We ran rSCAN on the neutral Al vacancy (site 1 of 4) in rhombohedral Al4PAs3 (R3m, No. 160) (simulation box of 32 atoms) (remark: doubtful) and found that its net spin magnetic moment per cell is 1.089 μB. We ran r2SCAN+SOC on Ge replacing In (site 3 of 5) in monoclinic Ga2In5As2Sb5 (Cm, No. 8) (site fraction 1/15) and found that its average DOS within approximately ±0.4 eV of the Fermi level is 0.107 states/eV per atom. When tetragonal ZrYSb (I4/mmm, No. 139) is calculated with r2SCAN, the lattice parameter along the a axis is 4.276 angstrom and the lattice parameter c is 16.66 angstrom. In the lab, ZrYSb (I4/mmm) shows a = 4.245 Å (powder X-ray diffraction). We ran HSE06 on the (001) surface plane of monoclinic SbP5 (P2_1/m, No. 11) (5.4-Å-thick slab) and found that its calculated lowest direct bandgap is 1.199 eV. When Mo replacing Zr in monoclinic TiZrSe4 (P2/m, No. 10) (site fraction 1/4) is calculated with r2SCAN+rVV10, the lattice parameter along the a axis is 6.120 angstrom, the length of lattice vector b is 3.622 angstrom, the lattice parameter c is 6.292 angstrom, the average distance from the dopant site to its 6 nearest neighbors is 2.600 angstrom and the change in cell volume per atom is -2.475 %. When orthorhombic Sn8AgCu (C222, No. 21) is calculated with MACE-MPA-0 (machine-learned potential), the mean atomic volume is 25.5 A^3/atom. We ran BEEF-vdW on trigonal PtRuBaO6 (P312, No. 149) and found that its average DOS within approximately ±0.4 eV of the Fermi level is 0.392 states/eV per atom, its spin polarization P close to the Fermi level is 55.23 % and its largest local spin magnetic moment μ_spin is 1.321 μB. When the neutral W vacancy (site 3 of 3) in orthorhombic MoW3S2Te6 (Pmm2, No. 25) (simulation box of 24 atoms) is calculated with r2SCAN+rVV10, the mean outward relaxation of the nearest neighbours around the defect is -0.074 angstrom and the max. displacement of host atoms is 0.437 angstrom. We ran PET-OMat-S (machine-learned potential) on the neutral As vacancy (site 2 of 7) in monoclinic Al3Ga2In2As7 (Cm, No. 8) (56-atom host supercell, chemical potentials taken from the elemental phases) and found that its formation energy is 1.80 eV. When the (101) surface plane of tetragonal Ga3Ti5 (I4/mcm, No. 140) (8.9-Å-thick slab) is calculated with PBEsol, the electron work function is 3.98 eV. When the (100) surface plane of tetragonal Pd7Ti (I4/mmm, No. 139) (9.7-Å-thick slab) is calculated with optB88-vdW, the electron work function is 4.86 eV. We ran HSE06 on the (010) surface plane of monoclinic Rb2P2MnS6 (P2_1/c, No. 14) (6.1-Å-thick slab) and found that its VBM depth below vacuum is 5.06 eV. We ran PET-OMat-S (machine-learned potential) on rhombohedral Ni2Fe2Mn (R-3m, No. 166) and found that its mean atomic volume is 11.4 A^3/atom. When a sheet of 2H-MoSSe (P63mc) (3 layers) is calculated with r2SCAN+D3(BJ), the cleavage energy Ecl is 0.52 J/m². When the neutral Cs vacancy in tetragonal Cu4CsS3 (P4/mmm, No. 123) (32-atom host supercell, chemical potentials taken from the elemental phases) is calculated with LDA (remark: doubtful: it includes the strain energy of another functional's geometry), the formation energy is 2.51 eV. We ran LDA on tetragonal Bi2Mg2NaCs (P4mm, No. 99) and found that its calculated energy gap is 0.17 eV. When Bi replacing Pd in orthorhombic Pd2B (Pnnm, No. 58) (site fraction 1/16) is calculated with HSE06, the substitutional energy is 2.99 eV. When tetragonal Pd3Rh (I4/mmm, No. 139) is calculated with HSE12s, the average DOS within approximately ±0.2 eV of the Fermi level is 0.630 states/eV per atom, the spin polarization P close to the Fermi level is -76.05 % and the largest local spin magnetic moment μ_spin is 1.645 μB. When monoclinic Nb5AsTe2 (Pm, No. 6) (distant dopant pair) is calculated with HSE06, the average DOS within approximately ±0.4 eV of the Fermi level is 0.457 states/eV per atom. When the neutral Ta vacancy (next to 6 Mo, 2 Nb and 6 Ta) in orthorhombic Mo3NbTa4 (Pmmm, No. 47) (simulation box of 32 atoms) is calculated with HSEsol, the average DOS within approximately ±0.4 eV of the Fermi level is 0.760 states/eV per atom. We ran HSE06 on Hg replacing Al (14-fold site) in tetragonal Al2Cu4TiSc (P4/mmm, No. 123) (site fraction 1/8) (remark: doubtful: it includes the strain energy of another functional's geometry) and found that its substitutional energy is 0.71 eV. We ran optB88-vdW on the (100) surface plane of monoclinic TiHf5N5 (C2/m, No. 12) (14.1-Å-thick slab) (remark: doubtful: it includes the strain energy of another functional's geometry) and found that its surface energy σ is 3.15 J/m². We ran RS-DDH on Pd replacing Te in paratellurite (TeO2) (site fraction 1/8) and found that its calculated energy of the lowest unoccupied state relative to the highest occupied state is 2.070 eV. We ran r2SCAN on Hf replacing Zr in tetragonal AgPdZr (P4/nmm, No. 129) (site fraction 1/8) and found that its lattice parameter along the a axis is 3.399 angstrom, its lattice parameter c is 9.446 angstrom, its average distance from the dopant site to its 14 nearest neighbors is 3.111 angstrom and its change in cell volume per atom is -0.265 %.